First-principles data

HSE predicts that AgAlCdK3Mg3S7Se5Y3 [P1, No. 1] has a calculated band gap E_g of 2.88 eV.
HSE predicts that O3TeTh2 [P4/nmm, No. 129] has a calculated band gap E_g of 1.66 eV.
HSE gives chalcopyrite MgSiAs2 [I-42d] a calculated band gap E_g of 1.81 eV. Measurements on it find a band gap of 1.83 eV.
HSE gives Cu3La3Sb4 [I-43d, No. 220] a calculated band gap E_g of 0.53 eV.
r²SCAN predicts that Al2MnNi [P-3m1, No. 164] has a calculated band gap E_g of 0.00 eV.
HSE predicts that Cs2TiP4O13 [P-1] has a calculated band gap E_g of 4.53 eV.
HSE gives Se5Sn2Sr3 [C2/m, No. 12] a calculated band gap E_g of 1.54 eV.
HSE gives Cs2Ge2SiO7 [C2] a calculated band gap E_g of 5.10 eV.
HSE gives AgCuS3Si [Cc, No. 9] a calculated band gap E_g of 2.54 eV.
HSE gives Cu3Ga3P8S4Si5 [C2, No. 5] a calculated band gap E_g of 2.03 eV.
HSE predicts that BaHf4N6 [Cmmm, No. 65] has a calculated band gap E_g of 2.24 eV.
r²SCAN+rVV10 gives AsCsS6 [Pmn2_1, No. 31] (spin polarization neglected) a calculated band gap E_g of 2.21 eV.
HSE gives GaAl2As3 [Cc] a calculated band gap E_g of 2.08 eV.
HSE predicts that AsBrMo6Te6 [R-3, No. 148] has a calculated band gap E_g of 0.00 eV.
HSE predicts that BaO4Tb2 [Pnma, No. 62] (remark: 4f levels left out) has a calculated band gap E_g of 4.72 eV.
HSE06+D3 predicts that H31I8LiN8O32 [P1, No. 1] has a calculated band gap E_g of 3.58 eV.
HSE gives SiBAsO6 [P212121] a calculated band gap E_g of 6.75 eV.
HSE predicts that AlLa3Te6 [Cmc2_1, No. 36] has a calculated band gap E_g of 1.83 eV.
HSE predicts that NaLiMgSiTe4 [Pc] has a calculated band gap E_g of 2.62 eV.
r²SCAN+rVV10 gives RbVN2 [Pbca] a calculated band gap E_g of 0.94 eV.
HSEsol gives Cd26INaSe26 [F-43m, No. 216] a calculated band gap E_g of 1.45 eV.
HSE predicts that HfPt3Sb2Sc2Sn [I-4m2, No. 119] has a calculated band gap E_g of 1.02 eV.
HSE gives H9N5O17 [P1, No. 1] a calculated band gap E_g of 5.05 eV.
DD-r²SCANH with spin-orbit coupling gives Ge4N6Sr11 [P4/nbm, No. 125] a calculated band gap E_g of 0.57 eV.